crystal & symmetry & case & method & remark & result & experiment \\
\hline
TiVO₄ & #65 & - & r2SCAN & doubtful: it includes the strain energy of another functional's geometry & formation energy -2.95 eV/atom & - \\
InAlSb₂ & #156 & -1% biaxial strain in the (0001) plane & RPBE & - & volume 33.9 Å³/atom & - \\
MgSn₂ZnO₄ & #99 & - & PBE+D3(BJ) & - & mean electron effective mass 0.38 m_e & - \\
InGaN₂ & #31 & +2% biaxial strain in the (001) plane & PBE & - & lattice constant a 3.454 Å; lattice constant b 6.064 Å; lattice constant c 5.411 Å; density 6.228 g/cm³; mean distance to the nearest neighbour 2.031 Å; shortest distance from Ga to its first shell of neighbours 1.974 Å & - \\
LuAu₂ & #139 & - & LDA & - & volume 18.8 Å³/atom & - \\
Sr₂ZnN₂ & #139 & - & PET-MAD-S 1.6 (machine-learned potential) & without LO-TO splitting & highest zone-center phonon frequency 679 cm-1 & - \\
Sr₃Ga₂O₅Cl₂ & #139 & - & PBE+D3(BJ) & - & hole mass (harmonic mean over directions) 1.494 m_e & - \\
WMo₃Se₈ & #187 & -0.5% uniaxial strain along [1-100] & rev-vdW-DF2 & - & energy relative to the unstrained cell 0.276 meV/atom; uniaxial stress, positive in tension -0.849 GPa & - \\
Ti₂HfCN₂ & #156 & -1% biaxial strain in the (0001) plane & TPSS & - & density of states within about 0.2 eV of the Fermi level 0.363 states/eV per atom & - \\
Mn₃Fe₅ & #35 & - & PBEsol & - & density of states within about 0.2 eV of the Fermi level 1.282 states/eV per atom; spin polarisation near the Fermi level 44.86 %; largest spin moment on one atom 2.176 μB & - \\
NaCl-type AgCl & - & +2% biaxial strain in the (001) plane & r²SCAN+D3(BJ) & - & volume 21.2 Å³/atom & unstrained AgCl (Fm-3m): volume 21.33 Å³/atom (diffraction) \\
Au₃In₃N₂Bi₂ & #99 & - & PBE & - & volume 22.2 Å³/atom & - \\
Mg₅ZnO₆ & #12 & +3% shear strain between [001] and [010] & rigid-ion Morse (force field) & - & energy relative to the unstrained cell 2.537 meV/atom; shear stress 2.876 GPa & - \\
CoPt₂NiSi₄ & #6 & - & PBE & - & formation energy -0.61 eV/atom & - \\
α-SnO & - & started as Cmce (form 2) & r²SCAN+rVV10 & - & formation energy -1.45 eV/atom & formation enthalpy -286 kJ/mol (tetragonal) \\
Ca₂VN₃ & #15 & at 6 GPa & r2SCAN & - & mean electronic relative permittivity 6.488; long-wavelength refractive index (mean over directions) 2.547 & - \\